## triclinic GaCl₂I [#2]
DFT (LDA) results
theoretical minimum direct band gap: 3.203 eV

## rock-salt cesium fluoride [#225]
GW (G₀W₀@PBE) results
theoretical minimum direct band gap: 8.532 eV

## tetragonal Pb₂TiZrO₆ [#99]
hybrid DFT (HSE06) results
theoretical minimum direct band gap: 3.545 eV

## CsLi2Cl2I [P21/m]
hybrid DFT (HSE06) results
theoretical minimum direct band gap: 5.808 eV

## HRhSe2 [Pmn21], on the lattice of HRhS2
r²SCAN+D3(BJ) results
remark: doubtful: the gap is so narrow that the bands may be crossed or inverted
theoretical minimum direct band gap: 0.466 eV

## Au2HgSiS3Te [Cm]
hybrid DFT (HSE06) results
theoretical minimum direct band gap: 1.154 eV

## orthorhombic Sc₃In₂AlN₆ [#38]
DD-r²SCANH+SOC results
theoretical minimum direct band gap: 2.124 eV

## orthorhombic zirconium fluoride (ZrF₄) [#43]
hybrid DFT (HSE06) results
theoretical minimum direct band gap: 8.405 eV

## cubic copper tantalum selenide (Cu₃TaSe₄) [#215], in the Cu₃AsSe₄ lattice
evGW@r²SCAN results
theoretical minimum direct band gap: 1.317 eV

## monoclinic Al₃GaO₆ [#7], uniaxially strained by +1% along [010]
hybrid DFT (HSE06) results
theoretical minimum direct band gap: 6.343 eV
experiment: Al3GaO6 (alloy, R-3c): band gap 7.88 eV (film, XPS energy-loss onset)

## monoclinic LuYO₃ [#11]
DFT (r2SCAN) results
theoretical minimum direct band gap: 2.688 eV

## tetragonal InAlN₂ [#115], external pressure of 1.5 GPa
GW (G₀W₀@PBE) results
theoretical minimum direct band gap: 2.151 eV
experiment: Al0.5In0.5N (alloy, wurtzite, P63mc): optical gap 2.56 eV (film, sputtered on sapphire, degenerate n-type 10^20-10^21 cm-3, Burstein-Moss shifted)